Simulation summary

Within rev-vdW-DF2, In2Ga2S3Se (space group Cm) is found to have a volume of 25.0 A^3/atom. Sc6CN2 (space group C2/m) was studied in DFT (PBEsol), where its volume equals 16.0 A^3/atom. Within MACE-MPA-0 (machine-learned potential), LiBS2 (lithium metathioborate) (space group I-42d) is found to have a volume of 14.9 A^3/atom. Within DFT (PBEsol), CdGaAsS (space group R3m) is found to have a volume of 23.6 A^3/atom. Within SevenNet-0 (machine-learned potential), PdPtNiTe6 (space group P312) is found to have a volume of 25.3 A^3/atom. D03 triiron silicide was studied in MS2 (remark: doubtful: the cells may be in different spin or electronic states, so their differences needn't come from the stated change), where its volume equals 10.5 A^3/atom. In experiments on Fe3Si (Fm-3m), the volume is 11.24 Å³/atom (diffraction). Within r2SCAN meta-GGA, In2Al3P2As3 (space group C2) is found to have a volume of 23.8 A^3/atom. Within r2SCAN meta-GGA, YSc3Ge8 (space group C222) is found to have a volume of 20.2 A^3/atom. Ag4CuS2 (space group R-3m) was studied in DFT (PBEsol), where its volume equals 17.4 A^3/atom. Within r2SCAN meta-GGA, NaLi2Sc6Nb3N12 (space group Fmm2) is found to have a volume of 11.1 A^3/atom. Within SevenNet-0 (machine-learned potential), Hf2CrSi2 (space group P4/mbm) is found to have a volume of 16.1 A^3/atom. GdPdSb2 (space group P4/nmm) was studied in DFT (PBEsol), where its volume equals 22.9 A^3/atom. Within r2SCAN meta-GGA, Cs2CaSe2 (space group Ibam) is found to have a volume of 42.3 A^3/atom. NbCo2Cu (space group Fm-3m) was studied in DFT (PBEsol), where its volume equals 12.0 A^3/atom. AlAsO4 (aluminum orthoarsenate) (space group P21) was studied in r2SCAN meta-GGA, where its volume equals 16.4 A^3/atom. When AlAsO4 (P3121) is measured, the volume is 13.68 Å³/atom (diffraction). Ir8Ni (space group Immm) was studied in GFN1-xTB (tight binding), where its volume equals 15.1 A^3/atom. Within DFT (PBEsol), Rb3RhCl5F (space group Cm) is found to have a volume of 31.6 A^3/atom. RhAg2Zn5 (space group I4/mmm) was studied in DFT (PBEsol), where its volume equals 14.2 A^3/atom. Within r2SCAN meta-GGA, ZrAuIn (space group P63/mmc) is found to have a volume of 20.4 A^3/atom. Within PET-OMat-S (machine-learned potential), Zn3Cd3S4Se2 (space group P1) is found to have a volume of 24.2 A^3/atom. Within DFT (PBEsol), In4SeS (space group C2/m) is found to have a volume of 24.7 A^3/atom. CaZrP (space group P4/nmm) was studied in r2SCAN meta-GGA, where its volume equals 22.1 A^3/atom. TaSnSe2 (space group P-6m2) was studied in r2SCAN meta-GGA, where its volume equals 23.6 A^3/atom. Within r2SCAN meta-GGA, Sc6RuSe2 (space group P-62m) is found to have a volume of 20.1 A^3/atom. PtTaNbS4Se2 (space group Cm) was studied in HSE06+D3(BJ), where its volume equals 18.8 A^3/atom. Ba2CaRuO6 (space group Fm-3m) was studied in SevenNet-0 (machine-learned potential) (remark: not the ground state), where its volume equals 15.1 A^3/atom. Within DFT (PBEsol), Co (cobalt metal) (space group P6/mmm) is found to have a volume of 10.6 A^3/atom. As measured, Co (Fm-3m) has a volume of 11.13 Å³/atom (291 K, diffraction). Ni3Ga2Al (space group P4/mmm) was studied in MACE-MPA-0 (machine-learned potential), where its volume equals 12.3 A^3/atom. Within DFT (PBEsol), Zr4NiCu (space group I422) is found to have a volume of 18.0 A^3/atom. Within r2SCAN meta-GGA, Ba3SrO4 (space group Cmmm) is found to have a volume of 20.3 A^3/atom. BSi2As (space group I-42d) was studied in DFT (PBEsol), where its volume equals 16.2 A^3/atom. CaMg3 (space group P63/mmc) was studied in PET-MAD-S 1.6 (machine-learned potential), where its volume equals 26.9 A^3/atom.